Simulation summary

HgZnSTe (I2_12_12_1, no. 24) (+1.5% uniaxial deformation along [001]) was studied in HSE06, where its theoretical band gap equals 1.15 eV.
Within r2SCAN, HgAl2SeTe3 (P1, no. 1) is found to have a theoretical band gap of 1.55 eV.
Within HSE06, Ga3P2As (Pmn21) is found to have a theoretical band gap of 2.01 eV.
YPd2Sn (Fm-3m) (at 10 GPa) was studied in SOGGA, where its theoretical band gap equals 0.00 eV. As measured, YPd2Sn (Fm-3m) at ambient pressure has a band gap of 0 eV (a metal, no gap).